Simulation summary

L10 CoPt by EAM (force field) => atomic volume 12.9 Å3/atom [experiment: volume 13.34 Å³/atom (diffraction)]